Computed values

* Ni7Cu2(11-20) surface in P-31m, #162, 4.3-Å-thick slab: DFT-LDA total magnetic moment per atom 0.47 μB/atom
* Ti4Co3Pd in R-3m, #166, neutral V_Co (14-fold site), 32-atom simulation cell, with respect to the elemental phases: GGA-PBEsol ΔE_f 1.23 eV
* Zr2NiCu(001) surface in P21/m, #11, 17.8-Å-thick slab: DFT-LDA WF 3.37 eV
* Sr2Cu3InSn4 in C222, #21, Y_Sr, on 1 of 6 sublattice sites: GGA-PBEsol electronic DOS in a window of about ±0.4 eV centered on the Fermi energy 0.297 states/eV per atom
* SrLaFeSnO6 in Pc, #7, Zn_Fe, on 1 of 4 sublattice sites: r²SCAN+rVV10 (remark: not the ground state) calculated widest DOS gap near the Fermi level E_F 1.272 eV, calculated HOMO-LUMO gap 0.000 eV
* selenium (Se), (001) thin film, ca. 11 Å thick, outermost selenium exchanged for tellurium: rev-vdW-DF2 (remark: doubtful: the cells may differ in a second way, such as a distortion that only some of them made, so their differences needn't come from the stated change) electronic DOS in a window of about ±0.2 eV centered on the Fermi energy 0.383 states/eV per atom
* Ba2ThCu2Se5(010) surface in C2/m, #12, 4.2-Å-thick slab: r²SCAN+D3(BJ)-ATM CBM depth below vacuum 2.54 eV
* AsSe2, neutral V_As in a sheet, Se-rich case, periodic cell with 30 atoms: MACE-MPA-0 (machine-learned potential) ΔE_f 0.52 eV
* AgNCO in Cmcm, Sc substituting for Ag, 8.33% Sc: HSE calculated widest DOS gap near the Fermi level E_F 2.452 eV, calculated HOMO-LUMO gap 0.000 eV [experiment: undoped AgNCO (Cmcm): optical gap = 4.0 eV (optical)]
* Sc3Rh2Ag(110) surface in P4/mmm, #123, 9.0-Å-thick slab: HSE electronic DOS in a window of about ±0.2 eV centered on the Fermi energy 0.531 states/eV per atom
* Sc3Rh2In3 in P-62m, #189: GGA-PBEsol electronic DOS in a window of about ±0.2 eV centered on the Fermi energy 0.652 states/eV per atom, isotropic shear modulus μ (Hill approximation) 44.31 GPa, aggregate Young's modulus Y (VRH) 116.2 GPa, elastic stiffness coefficient c11 168.2 GPa, elastic stiffness coefficient c12 78.88 GPa, elastic stiffness coefficient c13 77.57 GPa
* stibnite (antimony sulfide), Pb_Sb (3-fold site), on 1 of 16 sublattice sites: SevenNet-0+D3(BJ) (machine-learned potential) substitution energy E_sub -0.40 eV
* TiNb2Cu in P4mm, #99, Mo_Ti, on 1 of 8 sublattice sites: rev-vdW-DF2 electronic DOS in a window of about ±0.4 eV centered on the Fermi energy 0.999 states/eV per atom
* Zr6AlO in R-3, #148: r²SCAN electronic DOS in a window of about ±0.4 eV centered on the Fermi energy 0.828 states/eV per atom
* RuAl3 in P42/mnm, #136: GGA-PBEsol (remark: doubtful: two programs disagree under PBEsol) optical constant n at 589 nm 4.448, imaginary refractive index (589 nm) 1.567
* Ba2NF in R-3m, #166: HSE03 calculated minimum direct energy gap 1.697 eV